Simulation summary

PBEsol predicts that MnS (space group I-4m2) (-2% biaxial strain in the (001) plane) has a volume per atom of 19.1 Å^3/atom. In the lab, unstrained MnS (F-43m) shows a volume of 21.95 Å³/atom (diffraction).

PBEsol gives a sheet of SnGeS2Se2 a formation enthalpy of -0.25 eV atom⁻¹.

PBE+D3(BJ) predicts that In2Ga2Se3Te (space group P3m1) (-2.4% equibiaxial strain in (0001), other strain components zero) has a strain energy of 10.44 meV atom⁻¹ and a ⟨σ_∥⟩ (tension positive) of -2.458 GPa.

r2SCAN+rVV10 predicts that Ge4SSe2Te (space group Pm) (+1.5% uniaxial strain along [100]) has a strain energy of 0.292 meV atom⁻¹ and a uniaxial normal stress (compression negative) of 0.336 GPa.

PET-MAD-S 1.6 (machine-learned potential) predicts that ordered Sn0.4375Ge0.125Si0.4375 (space group P3m1) (4 GPa) has a volume per atom of 25.0 Å^3/atom.

optB88-vdW predicts that Ca2H2ClBr (space group P4mm) (ε_biax = -3% in the (001) plane) has a strain energy of 6.864 meV atom⁻¹ and a ⟨σ_∥⟩ (tension positive) of -2.075 GPa.

rSCAN gives LaPt5 (space group P6/mmm) (remark: doubtful) a density of states within about 0.2 eV of the Fermi energy of 0.697 states/eV per atom.

PBE predicts that YCo12B6 (space group R-3m) has a cell parameter a of 9.380 Å and a cell length c of 7.398 Å. In experiments on it, a = 9.437 Å (SrNi12B6 type, 298 K).